{"compound": "VS", "space_group": "P-6m2", "method": "DFT-PBEsol", "θD^el [K]": 697.5}
{"compound": "Mg2CdZnS4", "space_group": "P-4m2", "method": "DFT (LDA)", "electron band mass [m_0]": 0.19}
{"compound": "Ga3In2Sc2N7", "space_group": "R3m, No. 160", "system": "with the lattice vectors of Sc2In2Al3N7", "method": "DFT (LDA)", "calculated direct band gap [eV]": 0.867}
{"compound": "YNbAl4", "space_group": "F-43m", "method": "MACE-MPA-0 (machine-learned potential)", "atomic volume [Å³/atom]": 17.8}
{"compound": "GaAlZn3CdNa2Te8", "space_group": "P1, No. 1", "method": "optPBE-vdW", "heat of formation [eV per atom]": -0.53}
{"compound": "Cu3Ba", "space_group": "R-3m, No. 166", "method": "vdW-DF-cx", "remark": "doubtful", "average electron speed at the Fermi level [10⁵ m/s]": 4.529}
{"compound": "Pt5AuIn2", "space_group": "I4/mmm", "method": "DFT-PBEsol", "remark": "doubtful: the average over energy may be far from the value at the Fermi level itself, and can even change the other way", "D(E) averaged from about 0.2 eV below to about 0.2 eV above EF [states/eV per atom]": 0.550}
{"compound": "Au3Ba2Ge", "space_group": "Pmm2, No. 25", "method": "BEEF-vdW", "heat of formation [eV per atom]": -0.71}
{"compound": "ScZn2LiSe4", "space_group": "I-42m, No. 121", "system": "external pressure of 1 GPa", "method": "DFT-PBEsol", "remark": "without LO-TO splitting", "highest Γ-point phonon frequency [cm-1]": 374}
{"compound": "Al4GaN2Sb3", "space_group": "I-4m2, No. 119", "method": "r2SCAN+SOC", "D(E) averaged from about 0.2 eV below to about 0.2 eV above EF [states/eV per atom]": 0.345}
{"compound": "InGa3N4", "space_group": "Amm2", "experimental value": "In0.25Ga0.75N (alloy, wurtzite, P63mc): band gap = 2.71 eV (film, spectroscopic ellipsometry)", "method": "DFT-HSE06", "calculated band gap Eg [eV]": 1.97}
{"compound": "Ta4AlW5", "space_group": "P4/mmm", "method": "r2SCAN+SOC", "atomic volume [Å³/atom]": 16.5}
{"compound": "LuLa3O6", "space_group": "P3m1, No. 156", "system": "+3.6% uniaxial strain parallel to [0001]", "method": "DFT-r2SCAN", "a [Å]": 3.821, "cell length c [Å]": 12.49, "crystal density [g/cm3]": 7.233, "average nearest-neighbour interatomic distance [Å]": 2.356, "smallest first-neighbour distance of lutetium [Å]": 2.186, "longest Lu–X distance (X = first-shell neighbor) [Å]": 2.247}
{"compound": "Ga4LaBa", "space_group": "P6/mmm, No. 191", "method": "DFT-HSE06", "calculated band gap Eg [eV]": 0.00}
{"compound": "MoYN3", "space_group": "P2_1/m, No. 11", "method": "PET-OMAD-S (machine-learned potential)", "isotropic shear modulus μ (Hill approximation) [GPa]": 47.77, "aggregate Young's modulus Y (VRH) [GPa]": 127.6, "νH": 0.336, "aggregate compressional wave velocity VP [km s⁻¹]": 6.234, "polycrystalline transverse sound velocity [km s⁻¹]": 3.098, "θD^el [K]": 418.4}
{"compound": "NbTaBa3O8", "space_group": "R3m, No. 160", "method": "DFT-r2SCAN", "electron band mass [m_0]": 0.45}
{"compound": "Ga4SrS7", "space_group": "C2/c, No. 15", "method": "DFT-HSE06", "average distance between Ga and its 4 nearest neighbours [Å]": 2.284}
{"compound": "K2Na2TiTe4", "space_group": "C222", "system": "-1% biaxial strain in the (100) plane", "method": "DFT-HSE06", "calculated direct band gap [eV]": 2.149, "E_strain [meV per atom]": 0.373, "average in-plane stress (σxx + σyy)/2 (tensile > 0) [GPa]": -0.138}
{"compound": "YMo2Si2C", "space_group": "P4/mmm", "method": "SevenNet-l3i5 (machine-learned potential)", "bulk modulus [GPa]": 186}
{"compound": "SnSiGe2", "space_group": "R3m, No. 160", "method": "SevenNet-l3i5 (machine-learned potential)", "atomic volume [Å³/atom]": 25.3}
{"compound": "RbKNaAs", "space_group": "F-43m", "method": "PBE0", "atomic volume [Å³/atom]": 30.3}
{"compound": "In2Pd3Au", "space_group": "Amm2, No. 38", "system": "with the lattice vectors of AuAg3In2", "method": "DFT-r2SCAN", "average nearest-neighbour interatomic distance [Å]": 2.840, "mean distance d_avg of the 12 nearest atoms from the Pd site [Å]": 2.997}
{"compound": "Cd2ZnMgTe4", "space_group": "Cm, No. 8", "system": "+1.5% equibiaxial strain in (010)", "method": "DFT-HSE06", "calculated direct band gap [eV]": 1.798}
{"compound": "ZrRb2F4Cl2", "space_group": "C2/m, No. 12", "method": "TM", "remark": "doubtful", "direction-averaged hole mass mh (harmonic mean) [m_0]": 3.460}